1. alpha-AlH<sub>3</sub>: PBEsol on HSE06 bands with spin–orbit coupling orientation-averaged electron mobility at 300 K 660.5 cm²/Vs, basal-plane component of the electron mobility tensor at 300 K 464.1 cm²/Vs, electron mobility along the c axis at 300 K 1053 cm²/Vs, electron mobility at 300 K averaged over directions in the strained plane 464.1 cm²/Vs, μ<sub>e</sub> at 300 K (⊥ strained plane) 1053 cm²/Vs
2. trigonal ordered ZnS<sub>0.5</sub>Se<sub>0.5</sub> (space group #156): Stillinger-Weber (force field) V/N 21.4 Å³/atom
3. CsI (space group Fm-3m): DFT (LDA) Poisson's ratio from the Hill-averaged bulk and shear moduli 0.330, polycrystalline longitudinal sound velocity 2.207 km/s, S-wave velocity of the polycrystalline material 1.112 km/s, Debye temperature Θ<sub>D</sub> from the average sound velocity 99.67 K [expt.: CsI (CsCl structure, Pm-3m): longitudinal speed of sound = 2.212 km/s (polycrystal, derived from elastic constants and density, VRH average), transverse speed of sound = 1.267 km/s (polycrystal, derived from elastic constants and density, VRH average), Debye temperature = 128 K (calorimetric, near 0 K, low-temperature specific heat); CsI (Pm-3m): Poisson's ratio = 0.265 (isotropic value compiled from measured elastic data)]
4. TaNbMo2 (space group Cmm2): revPBE computed band gap E<sub>g</sub> 0.00 eV